| compound | space group | case | theory | remark | result | experiment |
|---|---|---|---|---|---|---|
| L21 Co2FeAl | - | - | DFT (PBEsol) | - | average volume per atom 11.1 Å3/atom | - |
| dhcp Al | P63/mmc, hexagonal | - | DFT (PBEsol) | without LO-TO splitting | maximum zone-center phonon frequency (no LO-TO splitting) 329 cm-1 | - |
| CoNi2B3 | Amm2, orthorhombic | - | DFT (r2SCAN) | - | DOS near E_F (about ±0.4 eV) 0.362 states/eV per atom | - |
| W2S3Se | - | sheet, in the Ti2S3Se lattice | hybrid DFT (HSE06) | - | theoretical electronic band gap 1.38 eV | - |
| YInGaN3 | Imm2, orthorhombic | - | DFT (PBE) | - | electron band mass 0.10 m_e | - |
| Mo2S3Se | P3m1 | - | rVV10 | - | DOS near E_F (about ±0.2 eV) 0.438 states/eV per atom | - |
| InScZnO4 | R3m, rhombohedral | -1% uniaxial strain parallel to [11-20] | DFT (PBEsol) | - | electron band mass 0.26 m_e | - |
| ScPb2SbO6 | P4/mmm, tetragonal | +3.6% isotropic strain within the (100) plane | DFT (PBE) | - | average volume per atom 14.4 Å3/atom | - |
| SnGeSi4 | C2221, orthorhombic | - | DFT (PBEsol) | - | electron band mass 0.26 m_e | - |
| SiGe | R-3m, rhombohedral | - | GFN1-xTB (tight binding) | - | Hill-averaged shear modulus G_H 40.04 GPa; polycrystalline Young's modulus (Hill) 102.6 GPa; elastic stiffness coefficient c11 136.9 GPa; elastic stiffness coefficient c12 53.18 GPa; elastic stiffness coefficient c13 44.99 GPa; elastic stiffness coefficient c33 144.0 GPa | - |
| Al3InN4 | R-3m | at 20 GPa | DFT (PBEsol) | - | unit cell dimension a 2.895 Å; unit-cell parameter c 28.74 Å; ρ 6.014 g/cm3; average nearest-neighbour interatomic distance 2.028 Å; average of the 6 shortest interatomic distances from the Al site 2.009 Å | - |
| Zn2VAs2O9 | I4cm, tetragonal | - | DFT (r2SCAN) | - | maximum spin magnetic moment on a single atom 1.080 μB | - |
| WMo2S6 | P3m1, trigonal | +1% uniaxial strain parallel to [11-20] | GFN1-xTB (tight binding) | doubtful: it relaxed to a cell whose proportions differ from the given one's by over 8% | theoretical electronic band gap 0.76 eV | - |
| Ti2HfCN2 | P3m1, trigonal | - | PET-OMAD-S (machine-learned potential) | - | B_0 250 GPa | - |
| alpha-BiB3O6 | - | - | DFT (PBEsol) | - | electron band mass 0.95 m_e | - |
| Hf2ZrTiO8 | R3m | at 8 GPa | DFT (PBE) | - | average volume per atom 10.3 Å3/atom | - |
| Ga5AlP6 | Cm | -3% uniaxial strain along [010] | PET-MAD-S 1.6 (machine-learned potential) | - | average volume per atom 19.9 Å3/atom | - |
| CoCu | P-6m2, hexagonal | - | DFT (PBEsol) | - | net magnetic moment μ 0.79 μB/atom | - |
| Ti2SiSn | P-6m2, hexagonal | - | DFT (PBEsol) | - | formation enthalpy -0.41 eV/atom | - |
| Mg3Ag2Te4 | P-43m | - | HSE06@PBE | - | theoretical electronic band gap 1.72 eV | - |
| Sc2Co21B6 | Fm-3m | - | DFT (PBE) | - | formation enthalpy -0.26 eV/atom | - |
| Ba2LaIrO6 | R-3, rhombohedral | - | DFT (PBE) | - | net magnetic moment μ 0.20 μB/atom | - |
| ReMoO6 | P4/nmm, tetragonal | -3% isotropic strain within the (001) plane | DFT (r2SCAN) | - | unit cell dimension a 5.131 Å; unit-cell parameter c 8.125 Å; ρ 5.871 g/cm3; average nearest-neighbour interatomic distance 1.774 Å; minimum first-shell coordination distance d_min of Re 1.711 Å; longest Re bond length in the first coordination shell 2.287 Å | - |
| BaHgGeSe4 | Ama2, orthorhombic | - | DFT (r2SCAN) | - | unit cell dimension a 11.39 Å; b-axis lattice constant 11.16 Å; unit-cell parameter c 6.770 Å; ρ 5.609 g/cm3; average nearest-neighbour interatomic distance 2.533 Å; minimum first-shell coordination distance d_min of Se 2.330 Å | a = 11.255, b = 11.033, c = 6.685 Å (153 K, diffraction, on the paper's own axes), density = 5.812 g/cm³ (orthorhombic, 153 K, calculated from lattice parameters, X-ray) |